Simulation summary

According to DFT (r2SCAN), Hg3W4S8 [R3m] has a density of 7.70 g/cm³ and a cohesive energy of 4.49 eV/atom.
At the DFT (PBEsol) level, BaPd [Cmcm, orthorhombic] shows a net magnetic moment of 0.00 μB/atom.
According to DFT (r2SCAN), the Pd$_6$SiAs (100) surface [Pmc2$_1$, orthorhombic] has a surface energy of 1.33 J/m2.
At the r2SCAN+rVV10 level, the Nb$_2$BC (010) surface [Cmcm, orthorhombic] shows a surface energy of 2.52 J/m2.
At the DFT (r2SCAN) level, zirconium diphosphide [Pnma, orthorhombic] shows a volume of 16.8 Å³/atom. In experiments on it, the volume is 16.69 Å³/atom (diffraction).
At the hybrid DFT (HSE06) level, alpha-LiGaO2 [R-3m] shows a calculated band gap of 6.00 eV. Measurements on LiGaO2 (Pna21) find a band gap of 5.6 eV (powder, optical band gap).
According to r2SCAN+rVV10, SnGe$_2$S$_5$ [P4$_1$2$_1$2, tetragonal] has a bulk modulus of 29 GPa.
At the DFT (r2SCAN) level, Pt$_5$ZnSe [P4/mmm, tetragonal] shows a formation energy of -0.20 eV/atom.
According to DFT (r2SCAN), TlOsO$_4$ [I4$_1$/a, tetragonal] has a formation energy of -1.02 eV/atom.
According to r2SCAN+rVV10, Zr$_2$N$_2$Po [Pnma, orthorhombic] has a formation energy of -1.58 eV/atom.
According to r2SCAN+rVV10, Ba3Sr2Sn4O13 [Cmcm] has a density of 6.69 g/cm³, an energy above competing phases of 14 meV/atom and a cohesive energy of 5.39 eV/atom.
According to r2SCAN+rVV10, CaLaAsTe [P4/mmm, tetragonal] has a bulk modulus of 56 GPa.
According to DFT (r2SCAN), Cs$_2$PtTe$_2$S [P$\bar{1}$, triclinic] has a net magnetic moment of 0.00 μB/atom.
At the DFT (r2SCAN) level, Sr$_5$Ru$_8$O$_{24}$(O$_2$)$_2$ [P$\bar{1}$, triclinic] shows a formation energy of -1.59 eV/atom.
According to DFT (r2SCAN), the Ca$_2$NiTeO$_6$ (011) surface [P2$_1$/c, monoclinic] (remark: may be polar) has a surface energy of 1.81 J/m2.
At the the study of adsorption in the RPA (on RPBE's orbitals and structures) level, the TiPt$_6$Sn (0001) surface [R$\bar{3}$m, rhombohedral] (sites: 2) shows an energy of CO on one atom less that at its best other site, in the RPA of -0.17 eV.
According to DFT (r2SCAN), ordered Hf$_{0.75}$Ti$_{0.25}$N [R$\bar{3}$m, rhombohedral] has a bulk modulus of 277 GPa.
At the DFT (r2SCAN) level, HfGa [Cmcm, orthorhombic] shows a net magnetic moment of 0.00 μB/atom.
According to DFT (r2SCAN), Ag$_2$Te$_3$O$_8$ [P$\bar{1}$, triclinic] has a volume of 14.6 Å³/atom.
According to r2SCAN+rVV10, Sr(HS$_2$)(SH) [P2$_1$, monoclinic] has a calculated band gap of 1.75 eV.
At the DFT (r2SCAN) level, the LaB$_2$C (210) surface [Pmma, orthorhombic] shows a work function of 2.77 eV.
At the DFT (r2SCAN) level, Nb$_5$V$_{13}$Au$_9$C$_{12}$ [P3m1, trigonal] shows a formation energy of -0.47 eV/atom.
At the DFT (r2SCAN) level, Sc$_2$Ni [Fd$\bar{3}$m, cubic] shows a volume of 18.3 Å³/atom.
According to DFT (r2SCAN), CuTi$_8$Sn$_7$F$_{48}$ [P4/mmm, tetragonal] has a density of 3.02 g/cm³ and an energy above competing phases of 57 meV/atom.
At the r2SCAN+rVV10 level, Ca2AuN [Cmcm, #63] shows a formation energy of -0.93 eV/atom.
At the r2SCAN+rVV10 level, Ba$_2$InAs$_2$F [I$\bar{4}$2d, tetragonal] shows a density of 5.43 g/cm³, an energy above competing phases of 101 meV/atom and a cohesive energy of 4.12 eV/atom.
According to DFT (r2SCAN), H8Si12C4O23F2 [P1] has a formation energy of -2.34 eV/atom.
According to DFT (r2SCAN), RbSnP [P6$_3$mc, hexagonal] has a formation energy of -0.43 eV/atom.
According to DFT (PBEsol), Li$_2$Hf$_3$N$_4$ [R$\bar{3}$m, rhombohedral] has a bulk modulus of 184 GPa.
According to DFT (r2SCAN), the AcAlO$_3$ (110) surface [Pm$\bar{3}$m, cubic] has a surface energy of 1.67 J/m2.
According to r2SCAN+U, clinopyroxene CaFeGe$_2$O$_6$ has a largest atomic moment of 3.48 μB, a magnetisation of 0.00 T and a lead of parallel spins over the best other order of -3 meV per magnetic atom. Measurements on it find an ordered moment of 4.4 μB (for Fe, 4 K, neutron powder diffraction).
At the DFT (r2SCAN) level, W2TeSe3 [R3m] shows a density of 8.70 g/cm³, an energy above competing phases of 20 meV/atom and a cohesive energy of 4.77 eV/atom.